According to r2SCAN, ordered Sn0.25Si0.75O2 in Immm, orthorhombic has a computed smallest direct gap of 4.525 eV.
At the PBE level, PdFePt3Ni3 in P-4m2, tetragonal shows a density of states within about 0.2 eV of the Fermi level of 0.972 states/eV per atom, a spin polarisation near the Fermi level of -41.10 % and a largest spin moment on one atom of 3.040 μB.
When unstrained TaP (I41md) is measured, the bulk modulus is 225 GPa (synchrotron XRD in a diamond anvil cell). According to PBE, TaP in I4_1md, tetragonal (cell parameters taken from TaAs) has a bulk modulus of 126 GPa.
At the PBE level, Ni2AuSn in P4/mmm, tetragonal shows an elastic constant C13 of 135.1 GPa, an elastic constant C33 of 167.5 GPa, an elastic constant C44 of 68.05 GPa, a Poisson's ratio (Hill average) of 0.373, a longitudinal speed of sound in a polycrystal of 4.092 km/s and a transverse speed of sound in a polycrystal of 1.842 km/s.
According to PBEsol, ordered TiSi0.5Ge0.5 in C2/m, monoclinic (under biaxial strain of -2.4% in the (010) plane) has a density of states within about 0.2 eV of the Fermi level of 0.489 states/eV per atom, an energy relative to the unstrained cell of 11.92 meV/atom and a mean in-plane stress, positive in tension of -5.308 GPa.
At the SevenNet-0 (machine-learned potential) level, ScInGa2O6 in R3 shows an elastic constant C44 of 54.57 GPa, a Poisson's ratio (Hill average) of 0.328, a longitudinal speed of sound in a polycrystal of 6.483 km/s, a transverse speed of sound in a polycrystal of 3.280 km/s and an elastic Debye temperature of 488.2 K.
At the r2SCAN level, VTiCN in P4/mmm, tetragonal (-1% strain applied along the [001] axis) shows a density of states within about 0.2 eV of the Fermi level of 0.509 states/eV per atom and a mean Fermi velocity of 5.146 10⁵ m/s.
In experiments on GeTe (Fm-3m), the volume is 27.16 Å³/atom (diffraction). At the PBE level, cubic GeTe shows a volume of 27.2 Å³ per atom.
At the PBE level, a sheet of VS2 shows a work function of 5.49 eV.
At the r2SCAN+D3(BJ)-ATM level, ZrSn2N4 in Pm, monoclinic shows a mean electron mass of 0.24 electron masses.
At the PBE level, ordered Zr0.25Hf0.75O2 in P2/m, monoclinic shows a density of 8.091 g/cm³, a mean distance to the nearest neighbour of 2.106 Å, a lattice constant a of 4.886 Å, a lattice constant b of 3.244 Å, a lattice constant c of 9.772 Å and a β of the conventional cell of 90.06 °.
According to PBE, a two-dimensional (2D) nanosheet of AlBSb2 has an electron affinity of 4.13 eV.